Cu₂MgSnS₄ (copper magnesium tin sulfide) (No. 31) | DFT-r2SCAN | ρ_calc 4.01 g/cm3 | E_hull (compound itself excluded from the hull) 22 meV per atom | cohesive energy of the solid 3.80 eV atom⁻¹
O₃₂S₇SiTe₈ (No. 1) | DFT-HSE06 | calculated bandgap energy 4.23 eV
SO₃ (sulfur trioxide) (No. 14), (100) facet | r²SCAN+rVV10 | ionisation energy 9.71 eV
TaS5 (P21/m), (011) surface | r²SCAN+D4 (remark: perhaps lowered by a distortion) | surface energy 0.17 J m⁻²
Ag₃NaTe₄Ti (No. 215) | r²SCAN+rVV10 | shear modulus of elasticity 4.3 GPa | Young's modulus E 12.5 GPa
Al₅Hf₂Ni₃ (No. 36), (151) facet, NSP calculation | DFT-r2SCAN | surface energy 2.09 J m⁻²
Al₂CCoTa₃ (No. 227) | DFT-r2SCAN | enthalpy of formation -0.61 eV atom⁻¹
rhombohedral cadmium metastannate | DFT-r2SCAN | bulk modulus B 152 GPa [measured: CdSnO3 (phase not stated): bulk modulus 185 GPa]
BaAl2O(BO3)2 (R32) | DFT-HSE06 | calculated smallest direct gap 6.42 eV | calculated band gap with SOC 6.38 eV [measured: optical gap 6.19 eV]
Sb₄V₃ (No. 12) | r²SCAN+rVV10 | ρ_calc 7.14 g/cm3 | E_hull (compound itself excluded from the hull) 138 meV per atom | cohesive energy of the solid 3.83 eV atom⁻¹ | total density of states (TDOS) at EF 0.28 per eV per atom
GdMg2Cu (Cmcm) | DFT-r2SCAN | enthalpy of formation -0.14 eV atom⁻¹
NTaTi (No. 10) | DFT-r2SCAN | cell volume per atom 12.7 Å^3/atom
Bi₃O₇Sb (No. 2) | DFT-HSE06 | calculated smallest direct gap 3.61 eV [measured: band gap 2.71 eV (powder, UV-vis diffuse reflectance)]
Ga₂Se₂Te (No. 109), (110) facet | DFT-r2SCAN (remark: may be polar) | surface energy 0.58 J m⁻²
orthorhombic As₂BaZn₂ | r²SCAN+rVV10 | enthalpy of formation -0.85 eV atom⁻¹
AsMg₃₂Si₁₅ (No. 229) | r²SCANh | net magnetization 0.00 μ_B/atom